Computed values

Task: estimate the r2SCAN result for CoRh2 (Immm).
Answer: cell volume per atom 13.2 Å³/atom

Task: estimate the r2SCAN result for LaMoN3 (P31c).
Answer: cell volume per atom 14.0 Å³/atom

Q: What does r2SCAN+rVV10 give for HfGeAs2 (Cmcm)?
A: The cell volume per atom is 20.0 Å³/atom.

Q: What does r2SCAN+rVV10 give for ZnAl2TaS6 (P21/c)?
A: The cell volume per atom is 19.7 Å³/atom.

Q: What does r2SCAN give for Ba3Sr4Gd3Y3PtTe12 (R3)?
A: The cell volume per atom is 35.7 Å³/atom.

Q: What does r2SCAN+U give for 1T-Li2NiO2?
A: The cell volume per atom is 8.3 Å³/atom.
Experiment gives Li2NiO2 (Immm) a volume of 9.39 Å³/atom (diffraction).

Task: estimate the r2SCAN result for Pd2VSe6 (P-3m1).
Answer: cell volume per atom 22.8 Å³/atom

Task: estimate the r2SCAN result for LiSr3OsO6 (C2).
Answer: cell volume per atom 15.5 Å³/atom

Task: estimate the r2SCAN result for rock-salt YN.
Answer: cell volume per atom 14.7 Å³/atom
Experimentally, it has a volume of 14.65 Å³/atom (diffraction).

Task: estimate the r2SCAN result for LiCoF4 (P21/c).
Answer: cell volume per atom 10.6 Å³/atom
In experiments on it, the volume is 10.65 Å³/atom (diffraction).

Q: What does r2SCAN+U give for SrCuO2 (P42/mmc)?
A: The cell volume per atom is 13.6 Å³/atom.

Q: What does r2SCAN give for CoPd2Te2 (P321)?
A: The cell volume per atom is 20.7 Å³/atom.

Q: What does r2SCAN+rVV10 give for Mg3SnP2Se2 (Pnma)?
A: The cell volume per atom is 23.6 Å³/atom.

Q: What does HSE06 give for orthorhombic perovskite LaInO3?
A: The cell volume per atom is 14.0 Å³/atom.
Experimentally, it has a volume of 13.97 Å³/atom (295 K, diffraction).

Task: estimate the r2SCAN result for MnFeGe (P-3m1).
Answer: cell volume per atom 13.1 Å³/atom

Task: estimate the r2SCAN result for Sr5P2O2 (Cmmm).
Answer: cell volume per atom 24.7 Å³/atom